{"formula": "MoW2S3Se3", "sg": "Cm", "case": "2D slab, 2 layers thick", "xc": "r2SCAN+rVV10", "calculated bandgap energy [eV]": 1.31}
{"formula": "Pt3SSe5", "sg": "R3", "xc": "r2SCAN+rVV10", "calculated bandgap energy [eV]": 0.00}
{"formula": "clinopyroxene MgGeO3", "sg": "C2/c", "case": "(001) surface, 10.3 Å film", "xc": "DFT (PBE)", "calculated bandgap energy [eV]": 2.14, "experiment": "bulk MgGeO3 (Pbca): optical gap 5.68 eV (polycrystal, 295 K, diffuse reflectance)"}
{"formula": "L10 NiPt", "sg": "P4/mmm", "case": "(101) surface, 4.3 Å film", "xc": "DFT (r2SCAN)", "calculated bandgap energy [eV]": 0.00, "experiment": "bulk Pt0.5Ni0.5 (alloy, disordered fcc, Fm-3m): band gap 0 eV (a metal, no gap)"}
{"formula": "WMo3Te2S6", "sg": "Pm", "xc": "rev-vdW-DF2", "calculated bandgap energy [eV]": 0.77}
{"formula": "Bi4Se3Te3", "sg": "P2/m", "case": "sheet, 2 layers", "xc": "hybrid DFT (HSE06)", "calculated bandgap energy [eV]": 0.89}
{"formula": "TaVMoO8", "case": "sheet", "xc": "hybrid DFT (HSE06)", "calculated bandgap energy [eV]": 2.73}
{"formula": "CdZnAg8Mg2Li4", "sg": "P2/m", "xc": "DFT-LDA", "calculated bandgap energy [eV]": 0.00}
{"formula": "SnZnO3(001) surface", "sg": "C2/m", "case": "slab thickness = 11.8 Å", "xc": "HSE06@PBE", "calculated bandgap energy [eV]": 3.24, "experiment": "SnZnO3 (phase not stated): band gap 3.5 eV (1e+20 carriers per cm³)"}
{"formula": "LuAuSn", "sg": "F-43m", "case": "(110) surface, 9.3 Å film", "xc": "DFT (PBEsol)", "calculated bandgap energy [eV]": 0.00}
{"formula": "chalcopyrite AgInS2", "sg": "I-42d", "case": "(110) surface, 4.1 Å film", "xc": "DFT (PBEsol)", "calculated bandgap energy [eV]": 2.01, "experiment": "bulk AgInS2 (tetragonal chalcopyrite, I-42d): band gap 1.87 eV"}
{"formula": "β-tin-type InSb", "sg": "I-4m2", "case": "(100) surface, 17.4 Å film", "xc": "DFT (PBE)", "calculated bandgap energy [eV]": 0.00, "experiment": "bulk InSb (sphalerite, F-43m): band gap 0.18 eV (at Γ)"}
{"formula": "Pt3Se2S4", "case": "2D slab", "xc": "hybrid DFT (HSE06)", "calculated bandgap energy [eV]": 2.33}
{"formula": "Pb4TeSSe2(110) surface", "sg": "P4mm", "case": "slab thickness = 9.2 Å", "xc": "DFT (PBEsol)", "calculated bandgap energy [eV]": 0.47}
{"formula": "galena (PbS)", "case": "(001) slab, slab thickness = 18.0 Å", "xc": "WC", "calculated bandgap energy [eV]": 0.95, "experiment": "bulk PbS (Fm-3m): band gap 0.4 eV (298 K)"}
{"formula": "GaAlSe2", "case": "2D slab", "xc": "DFT-LDA", "calculated bandgap energy [eV]": 2.10}
{"formula": "SnGeTe2", "sg": "Cm", "xc": "HSE06@PBE", "remark": "doubtful: the step to a band edge, which was taken from another method's bands, may not hold here", "calculated bandgap energy [eV]": 0.38}
{"formula": "chalcopyrite CdGeAs2", "xc": "PBE0", "remark": "doubtful: the gap is so narrow that the bands may be crossed or inverted", "calculated bandgap energy [eV]": 0.09, "experiment": "band gap 0.53 eV"}
{"formula": "MnCoFe2", "sg": "P4/mmm", "xc": "AM05", "calculated bandgap energy [eV]": 0.00}
{"formula": "AlInO3(10-10) surface", "sg": "P6_3/mmc", "case": "slab thickness = 11.3 Å", "xc": "HSE06@PBE", "calculated bandgap energy [eV]": 2.94}
{"formula": "chalcopyrite AlCuS2", "xc": "DFT (r2SCAN)", "calculated bandgap energy [eV]": 2.12, "experiment": "band gap 3.6 eV (direct)"}
{"formula": "Al4GaPSb4", "sg": "R3m", "xc": "DFT (PBE)", "calculated bandgap energy [eV]": 0.20}
{"formula": "EuO(110) surface", "sg": "Fm-3m", "case": "slab thickness = 3.5 Å", "xc": "DFT (PBEsol)", "calculated bandgap energy [eV]": 0.00, "experiment": "bulk EuO (Fm-3m): band gap 0.95 eV (extrapolated to 0 K, by optical absorption)"}
{"formula": "MgGaInO4(11-20) surface", "sg": "R3m", "case": "slab thickness = 8.4 Å", "xc": "PBE0", "calculated bandgap energy [eV]": 4.09}
{"formula": "LaLuO3", "sg": "P3m1", "case": "(11-20) surface, 5.6 Å film", "xc": "hybrid DFT (HSE06)", "calculated bandgap energy [eV]": 3.54, "experiment": "bulk LaLuO3 (perovskite, Pnma): optical gap 5.6 eV"}
{"formula": "SnGeS2", "sg": "P2_1/m", "case": "2D slab, 2 layers thick", "xc": "rev-vdW-DF2", "calculated bandgap energy [eV]": 0.88}
{"formula": "CuPt-type AlInP2", "xc": "PBE0@PBE", "calculated bandgap energy [eV]": 2.70, "experiment": "In0.5Al0.5P (zincblende random alloy, F-43m): smallest direct gap 2.6 eV (film, low-temperature optical absorption)"}
{"formula": "Na2RbBO3", "sg": "Pmmn", "xc": "HSEsol", "calculated bandgap energy [eV]": 4.48}
{"formula": "SnGeSe4", "sg": "P2/m", "xc": "rev-vdW-DF2", "calculated bandgap energy [eV]": 0.00}
{"formula": "orthorhombic tridymite (SiO2)", "sg": "C222_1", "case": "(110) slab, slab thickness = 13.2 Å", "xc": "PBE+D3", "calculated bandgap energy [eV]": 1.45, "experiment": "bulk SiO2 (phase not stated): band gap 9.0 eV (indirect)"}
{"formula": "Ga5PAs4", "sg": "R3m", "xc": "DFT-LDA", "calculated bandgap energy [eV]": 0.45, "experiment": "GaP0.2As0.8 (alloy, F-43m): band gap 1.65 eV (300 K, direct, electroreflectance)"}
{"formula": "MgCdHgZnTe4", "sg": "I-4", "xc": "DFT (PBE)", "calculated bandgap energy [eV]": 0.72}